Simulation summary

PBEsol gives tetragonal Ta2Se8I [I422, No. 97] (-1.6% biaxial strain in the (001) plane) an E_strain of 2.810 meV per atom and an average in-plane stress (tensile positive) of -1.151 GPa.
WC gives orthorhombic intermetallic ZrV [Cmmm, No. 65] (remark: not the ground state) a near-Fermi-level density of states (DOS, window half-width ≈ 0.2 eV) of 1.774 states/eV per atom, a ⟨v_F⟩ of 3.317 10⁵ m/s, a spin polarization near the Fermi level of -7.74 % and a maximum site-projected spin moment of 0.718 μB.
PBE+D3(BJ) gives monoclinic Mo4SSe5Te2 [Pm, No. 6] a formation enthalpy of -0.60 eV per atom.
SevenNet-l3i5 (machine-learned potential) predicts that tetragonal NaScTi2O6 (sodium scandium titanium oxide) [P4/mmm, No. 123] (remark: without LO-TO splitting) has a maximum zone-center phonon frequency (no LO-TO splitting) of 858 1/cm.
PBE+D3(BJ) predicts that BiSb3STe5 [R3m] has a calculated direct band gap of 0.292 eV.
SCAN predicts that chalcopyrite CuGaSe2 [I-42d] has a calculated band-gap energy of 0.26 eV. As measured, it has a band gap of 1.68 eV (bulk).
PW91 gives wurtzite gallium mononitride a volume of 12.1 Å³ per atom. As measured, it has a volume of 11.52 Å³/atom (diffraction).
PET-OMat-S (machine-learned potential) gives antifluorite dimagnesium germanide [Fm-3m, No. 225] (remark: without LO-TO splitting) a maximum zone-center phonon frequency (no LO-TO splitting) of 249 1/cm.
LAK predicts that Sn4PbSi3 [Pmm2] (remark: doubtful: it includes the strain energy of another functional's geometry) has a formation enthalpy of 0.25 eV per atom.
WC gives MoWO6 [P4mm] (+2.4% biaxial strain in the (110) plane, other dimensions held) (remark: doubtful: the cells may differ in a second way, such as a distortion that only some of them made, so their differences needn't come from the stated change) a CBM effective mass of 0.47 m0.
PBE predicts that tetragonal PbCaTi2O6 (lead calcium titanium oxide) [P4/mmm, No. 123] (remark: doubtful: it includes the strain energy of another functional's geometry) has a formation enthalpy of -2.65 eV per atom.
HSE03 gives a free-standing 2D crystal of HfSnS2Se2 (remark: doubtful: this k-mesh is coarse for a metal) a VBM depth below vacuum of 6.56 eV.